Calculated properties

monoclinic Mg2Al2GeTe3 in No. 4 was studied in HSE06, where its calculated smallest direct gap equals 1.93 eV and its E_compound − E_competing phases equals 71 meV/atom.

Within HSE06, β-gallium(II) selenide is found to have a calculated smallest direct gap of 1.81 eV and a calculated energy gap including spin-orbit interaction of 1.78 eV. Experiment gives it a smallest direct gap of 1.97 eV (powder, diffuse reflectance) and a band gap of 2.01 eV (295 K, photoluminescence peak).

Within HSE06, rhombohedral Sr2PbSnTe4 in No. 166 is found to have a calculated smallest direct gap of 1.87 eV and a calculated energy gap including spin-orbit interaction of 1.31 eV.

orthorhombic Lu2BeS4 in No. 62 was studied in HSE06, where its calculated smallest direct gap equals 3.45 eV and its calculated energy gap including spin-orbit interaction equals 3.39 eV.

monoclinic MgTcO4F in No. 15 was studied in HSE06, where its calculated smallest direct gap equals 4.68 eV.

Sr-åkermanite (distrontium magnesium disilicate) was studied in HSE06, where its calculated smallest direct gap equals 6.63 eV.

chalcopyrite-ordered InGaAs2 was studied in HSE06, where its calculated smallest direct gap equals 0.85 eV and its calculated energy gap including spin-orbit interaction equals 0.73 eV. Measurements on Ga0.5In0.5As (alloy, F-43m) find a band gap of 0.72 eV (polycrystal, 300 K, direct, n = 5e16 to 2.5e18 cm-3, photoconductivity) and a band gap of 0.75 eV.

Within HSE06, CaSb2O4 in P42/mbc is found to have a calculated smallest direct gap of 3.60 eV, a calculated energy gap including spin-orbit interaction of 3.58 eV, a ρ of 4.34 g/cm³ and an E_compound − E_competing phases of 47 meV/atom.